Formula  Symmetry  Case  Theory  Remark  Calculated band gap E_g [eV]  measured
trigonal In2Zn3S6  P3m1, no. 156  geometry from r2SCAN plus rVV10 nonlocal correlation  PBE0  -  1.38  band gap 2.74 eV (powder, diffuse reflectance)
monoclinic Li2MoO6Te  P21/c, no. 14  -  HSE06  -  4.28  -
tetragonal bismuth copper selenium oxide  P4/nmm, no. 129  -  HSE06, corrected for spin-orbit coupling  -  0.74  band gap 0.8 eV (tetragonal ZrCuSiAs type, powder, 300 K, UV-Vis diffuse reflectance)
cubic caesium silver bismuth bromide  Fm-3m, no. 225  -  HSE06  -  2.21  band gap 2.19 eV (double perovskite)
tetragonal trizinc diarsenide  P42/nmc, no. 137  single point on the r2SCAN geometry  evGW0  -  0.63  Zn3As2 (α): band gap 0.93 eV (298 K)
orthorhombic LuPrSe3  Cmcm, no. 63  -  r²SCAN+rVV10  4f levels left out  0.69  band gap 1.56 eV (powder, diffuse reflectance)
corundum-type Ta2Mg4O9  -  single point on the r2SCAN geometry  mTASK  -  5.84  -
wolframite-type indium orthotantalate  -  single point on the r2SCAN geometry  DD-RSH-CAM with spin-orbit coupling  -  6.49  -
alpha-germanium  -  -  r²SCANh  -  0.87  -
m-gallium monotelluride  -  geometry from r2SCAN plus rVV10 nonlocal correlation  TASK  -  1.82  band gap 1.66 eV (layered, 300 K)
orthorhombic molybdenum(III) bromide  Pmmn, no. 59  -  HSE06+D3  -  2.70  -
defect chalcopyrite In2HgTe4  I-4, no. 82  geometry from r2SCAN plus rVV10 nonlocal correlation  r²SCAN0  -  2.12  band gap 0.86 eV (defect chalcopyrite (uncertain), 298 K)